In<sub>2</sub>Se<sub>2</sub>TeS [C2/m], (2+2) SL by PET-MAD-S 1.6 (machine-learned potential) => mean atomic volume 26.9 Å³ per atom
AuInGeSe<sub>2</sub>S<sub>2</sub> [C2], (1+1) SL by SevenNet-l3i5 (machine-learned potential) => mean atomic volume 25.6 Å³ per atom
CaLaCu<sub>2</sub>Si<sub>2</sub>Ge<sub>2</sub> [Cm], (2+2) SL by HISS => mean atomic volume 18.9 Å³ per atom
Pb3 S1 Se1 Sn3 Te4 [No. 6], (1,1) superlattice by GGA-PBEsol => mean atomic volume 30.2 Å³ per atom
CdTiAlGa [Pmmm], (3+3) SL by GGA-PBEsol => mean atomic volume 16.4 Å³ per atom
Co₂TeSeS₂ [P2₁, monoclinic], (2,2) superlattice by r²SCAN (remark: doubtful: the cells may be in different spin or electronic states, so their differences needn't come from the stated change) => mean atomic volume 16.7 Å³ per atom
Sr<sub>2</sub>LiAgIn<sub>4</sub>Sn<sub>2</sub> [Aem2], (2+2) SL by GGA-PBEsol => mean atomic volume 26.0 Å³ per atom
TiGe [Pnma] by MACE-MPA-0 (machine-learned potential) => mean atomic volume 16.0 Å³ per atom
AlB2-type tantalum diboride [P6/mmm] by BEEF-vdW => mean atomic volume 9.2 Å³ per atom; vs experiment: volume 8.81 Å³/atom (diffraction)
LaRuAl<sub>3</sub> [Pm-3m] by N12 => mean atomic volume 20.2 Å³ per atom
Ce2O3 [P-3m1] by r²SCAN => mean atomic volume 15.3 Å³ per atom; vs experiment: Ce2O3 (P321): volume 15.80 Å³/atom (diffraction)
FeNiZn<sub>4</sub>CdAg [Pmm2], (2+2) SL by PET-OMat-S (machine-learned potential) => mean atomic volume 14.7 Å³ per atom
ScCoBC [Pmm2], (2+2) SL by HISS => mean atomic volume 10.9 Å³ per atom
HfZrTi<sub>2</sub>Ge<sub>2</sub> [P2<sub>1</sub>/m], (2+2) SL by PET-OMAD-S (machine-learned potential) => mean atomic volume 17.5 Å³ per atom
zinc metasilicate [R3c] by r²SCAN => mean atomic volume 8.4 Å³ per atom; vs experiment: ZnSiO3 (C2/c): volume 11.05 Å³/atom (diffraction)
CsKBa2Sb2 [P-3m1], 1 + 1 superlattice by r²SCAN => mean atomic volume 40.9 Å³ per atom